Crystal, Space group, System, Method, Remark, Result, experiment
cubic inverse perovskite Ca3GeO, -, "zirconium atom occupying a calcium lattice site (Zr_{Ca}), site fraction 1/21", HSE12s, -, calculated widest band gap in the vicinity of the Fermi level 0.225 eV; calculated E_LUMO − E_HOMO 0.225 eV; total magnetization of the cell 2 μB; largest local spin magnetic moment μ_spin 0.877 μB, "undoped Ca3GeO (Imma): band gap = 0.8 eV (powder, diffuse reflectance)"
BaSc2Te4, Cmcm, "lead atom occupying a scandium lattice site (Pb_{Sc}), site fraction 1/8", r2SCAN+rVV10, -, calculated widest band gap in the vicinity of the Fermi level 0.526 eV; calculated E_LUMO − E_HOMO 0.000 eV, -
Ag3AuSe2, I4132, -, HSE06 hybrid DFT, -, calculated widest band gap in the vicinity of the Fermi level 0.908 eV; calculated E_LUMO − E_HOMO 0.908 eV, "band gap = 0.9 eV (powder, diffuse reflectance)"
Cd3HgZn2Se6, Cm, "neutral cadmium monovacancy (V_{Cd}) (site 2 of 3), 36-atom simulation cell", r2SCAN meta-GGA, "doubtful: the moment doesn't fit the electron count, so bands are partly filled on this k-mesh", calculated widest band gap in the vicinity of the Fermi level 0.940 eV; calculated E_LUMO − E_HOMO 0.000 eV, -
α-Ge3N4, -, "vanadium atom occupying a germanium lattice site (site 2 of 2), site fraction 1/12", r2SCAN meta-GGA, -, calculated widest band gap in the vicinity of the Fermi level 1.325 eV; calculated E_LUMO − E_HOMO 0.438 eV, -
PbCdSn2Se4, P2/m, -, PBE0, -, calculated widest band gap in the vicinity of the Fermi level 0.302 eV; calculated E_LUMO − E_HOMO 0.302 eV, -
Sc2PbZrO6, Pmn21, -, HSE06 hybrid DFT, -, calculated widest band gap in the vicinity of the Fermi level 4.265 eV; calculated E_LUMO − E_HOMO 4.265 eV, -
InGaS3, P61, -, DFT-LDA, -, calculated widest band gap in the vicinity of the Fermi level 2.028 eV; calculated E_LUMO − E_HOMO 2.028 eV, band gap = 2.73 eV (imaging spectroscopic ellipsometry)
stillwellite-type BaBPO5, -, "fluorine atom occupying an oxygen lattice site (F_{O}) (next to 1 B and 1 P), site fraction 1/15", HSE06 hybrid DFT, -, calculated widest band gap in the vicinity of the Fermi level 3.783 eV; calculated E_LUMO − E_HOMO 2.814 eV; total magnetization of the cell 1 μB; largest local spin magnetic moment μ_spin 0.315 μB, -
WMoS3Se, -, "V substituting for W in a sheet, 1 in 6", HSE06 hybrid DFT, -, calculated widest band gap in the vicinity of the Fermi level 1.981 eV; calculated E_LUMO − E_HOMO 0.000 eV, -
Hf2PtS3Se3, -, isolated sheet, HSE06 hybrid DFT, -, calculated widest band gap in the vicinity of the Fermi level 1.745 eV; calculated E_LUMO − E_HOMO 1.745 eV, -
MnSnF6, P-1, "magnesium atom occupying a manganese lattice site (Mg_{Mn}), site fraction 1/4", DD-RSH-CAM, -, calculated widest band gap in the vicinity of the Fermi level 8.534 eV; calculated E_LUMO − E_HOMO 8.534 eV; total magnetization of the cell 5 μB; largest local spin magnetic moment μ_spin 4.561 μB, -